With PBE+D3(BJ), we obtain for K2S (space group #225) a calculated smallest direct gap of 2.710 eV.

With DFT-r2SCAN, we obtain for AlN (+4.5% biaxial strain in the (0001) plane) a calculated smallest direct gap of 3.993 eV. When unstrained AlN (adamantine, P63mc) is measured, the band gap is 6.2 eV (300 K).

Calculations on InBN2 (space group P-4m2) (-3% biaxial strain in the (001) plane) with GW (G0W0 from PBE) yield a calculated smallest direct gap of 1.366 eV.

Calculations on zinc-blende GaAs (space group F-43m) with GW (G0W0 from PBEsol) yield a calculated smallest direct gap of 1.282 eV. As measured, it has a band gap of 1.42 eV (cubic, direct).

Calculations on zinc-blende CdSe (+0.8% biaxial strain in the (001) plane) with HSE06@PBE yield a calculated smallest direct gap of 1.322 eV. Experimentally, unstrained CdSe (zincblende, F-43m) has a band gap of 1.7 eV (300 K).

Calculations on wurtzite SiC (at 20 GPa) with PBE0 yield a calculated smallest direct gap of 6.043 eV. As measured, SiC (cubic, F-43m) at ambient pressure has a smallest direct gap of 6.0 eV (300 K).

With MS2, we obtain for CdZnS2 (space group P-4m2) a calculated smallest direct gap of 1.767 eV.

With DFT-PBE, we obtain for ZnO (-1% biaxial strain in the (0001) plane) a calculated smallest direct gap of 0.811 eV. In experiments on unstrained ZnO (P63mc), the band gap is 3.37 eV (300 K).

With DFT-PBEsol, we obtain for zinc-blende AlP (at 1.5 GPa) a calculated smallest direct gap of 3.272 eV. In the lab, AlP (zincblende, F-43m) at ambient pressure shows a smallest direct gap of 3.63 eV (4 K, optical).

With DFT-HSE06, we obtain for rock-salt NaCl (space group Fm-3m) (+1.5% biaxial strain in the (001) plane) a calculated smallest direct gap of 6.502 eV. Experiment gives unstrained NaCl (Fm-3m) a band gap of 8.5 eV.

Calculations on B1 RbF with DFT (LDA) yield a calculated smallest direct gap of 5.744 eV. Measurements on it find a band gap of 10.4 eV.

Calculations on LiBC (space group #194) (at 12 GPa) with DFT-PBEsol yield a calculated smallest direct gap of 1.370 eV.

Calculations on YScAlN3 (space group #156) with DFT-PBEsol yield a calculated smallest direct gap of 1.407 eV.

With DFT-PBEsol, we obtain for RbCaSb (space group #129) a calculated smallest direct gap of 1.746 eV.

Calculations on sulvanite Cu3NbSe4 (space group P-43m) with DFT-r2SCAN yield a calculated smallest direct gap of 1.965 eV. In the lab, it shows a smallest direct gap of 2.45 eV (powder, optical absorption).

With HSE06@PBE, we obtain for cubic antiperovskite Ca3NBi a calculated smallest direct gap of 1.250 eV.

Calculations on fluorite-type SrCl2 (space group #225) with GW (G0W0 from PBE) yield a calculated smallest direct gap of 7.958 eV. Experiment gives it a band gap of 7.5 eV.

Calculations on HfSiC2 (space group #156) (on the lattice of TiSiC2) with B3LYP yield a calculated smallest direct gap of 2.460 eV.

Calculations on 2H-ZnS with GLLB-SC yield a calculated smallest direct gap of 3.844 eV. In experiments on it, the band gap is 3.91 eV (2H, 2 K, gap at Gamma).

Calculations on InCuS2 (space group P3m1) with DFT-PBEsol yield a calculated smallest direct gap of 0.421 eV. Measurements on InCuS2 (chalcopyrite, I-42d) find a band gap of 1.53 eV (300 K).

With SCAN, we obtain for hexagonal diamond Si (space group #194) (+3% biaxial strain in the (0001) plane, other dimensions held) a calculated smallest direct gap of 0.961 eV. When unstrained Si (Fd-3m) is measured, the smallest direct gap is 3.4 eV (300 K).

With rSCAN, we obtain for anatase-type SnO2 (space group I41/amd) a calculated smallest direct gap of 2.535 eV. In the lab, SnO2 (rutile, P42/mnm) shows a band gap of 3.8 eV (powder, UV-vis-NIR diffuse reflectance).

Calculations on MgZn2Se3 (space group #119) with DFT-PBEsol yield a calculated smallest direct gap of 1.569 eV.

With HSE06@PBE, we obtain for cubic Li3Bi a calculated smallest direct gap of 1.657 eV.

With GW (G0W0 from PBEsol), we obtain for rock-salt CaSe (+2% biaxial strain in the (001) plane, other dimensions held) a calculated smallest direct gap of 4.484 eV. Measurements on unstrained CaSe (NaCl type, Fm-3m) find a smallest direct gap of 4.9 eV (single crystal, 2 K, direct gap at X point).

With PBE0@PBE, we obtain for B4 MgSe a calculated smallest direct gap of 4.255 eV. Experiment gives MgSe (zincblende, F-43m) a band gap of 4.0 eV.

With MS2, we obtain for NaCl-type BaSe (-1.5% biaxial strain in the (001) plane) a calculated smallest direct gap of 2.422 eV. In the lab, unstrained BaSe (NaCl type, Fm-3m) shows a smallest direct gap of 3.66 eV (single crystal, 2 K, direct gap at X point).

Calculations on FeAs2 (space group #58) (at 5 GPa) with DFT-PBEsol yield a calculated smallest direct gap of 0.493 eV.

Calculations on RbCl (space group Pm-3m) (on the lattice of CsCl) with DFT-r2SCAN yield a calculated smallest direct gap of 5.268 eV. In experiments on unstrained RbCl (Fm-3m), the band gap is 8.3 eV.

Calculations on NaCl-type NaI (at 1.5 GPa) with GW (G0W0 from PBE) yield a calculated smallest direct gap of 5.826 eV. Experimentally, NaI (Fm-3m) at ambient pressure has a band gap of 5.8 eV.

Calculations on NaZnAs (space group #129) with HSE06@PBE yield a calculated smallest direct gap of 1.230 eV.

With HSE06@PBE, we obtain for GaBP2 (space group #115) (+3% biaxial strain in the (001) plane, other dimensions held) a calculated smallest direct gap of 1.498 eV.